Calculated properties

When C5H3Cl2HgI2N (C2/c) is measured, the volume is 19.44 Å³/atom (110 K, diffraction). At the r2SCAN+D3(BJ) level, C5H3Cl2HgI2N [C2/c] shows a cell volume per atom of 19.5 Å³/atom.